Computed values

Within HSE06, Cs6In2Pb3Sn4 intermetallic (space group P1, triclinic) is found to have a theoretical smallest valence-to-conduction band separation at the same k-point of 1.28 eV. Within HSE06, kesterite-type CZGSe is found to have a theoretical smallest valence-to-conduction band separation at the same k-point of 1.09 eV. Experiment gives it a band gap of 1.38 eV (powder, diffuse reflectance). rubidium zinc fluoride (Rb3ZnF5) (space group P4/mmm, tetragonal) was studied in HSE06, where its theoretical smallest valence-to-conduction band separation at the same k-point equals 7.50 eV. Within HSE06, lanthanum gold oxide (LaAu3O3) (space group R-3c, rhombohedral) is found to have a theoretical smallest valence-to-conduction band separation at the same k-point of 2.81 eV. Within r²SCAN+U, rubidium cobalt bromide (Rb2CoBr4) (space group P2_1/m, monoclinic) is found to have a theoretical smallest valence-to-conduction band separation at the same k-point of 3.39 eV. Within HSE06, rubidium protactinium sulfide (RbPaS3) (space group I4/mcm, tetragonal) is found to have a theoretical smallest valence-to-conduction band separation at the same k-point of 2.11 eV. Within HSE06, RbCd4S4Br (space group P3m1, trigonal) is found to have a theoretical smallest valence-to-conduction band separation at the same k-point of 2.37 eV. Within HSE06, Ni2In-type SrF2 (space group P63/mmc) is found to have a theoretical smallest valence-to-conduction band separation at the same k-point of 8.29 eV. ScAl(SH)2S2 (space group P1, triclinic) was studied in HSE06, where its theoretical smallest valence-to-conduction band separation at the same k-point equals 3.60 eV. CsBaLa3Sb2Se3 (space group R3m, rhombohedral) was studied in HSE06, where its theoretical smallest valence-to-conduction band separation at the same k-point equals 1.37 eV, its density equals 5.34 g/cm^3 and its E_hull (compound itself excluded from the hull) equals 43 meV atom⁻¹. potassium bismuth niobium oxide (K2BiNbO6) (space group Amm2, orthorhombic) was studied in HSE06, where its theoretical smallest valence-to-conduction band separation at the same k-point equals 1.41 eV. lithium magnesium titanium oxide (Li2MgTiO4) (space group Pmn2_1, orthorhombic) was studied in HSE06, where its theoretical smallest valence-to-conduction band separation at the same k-point equals 6.89 eV.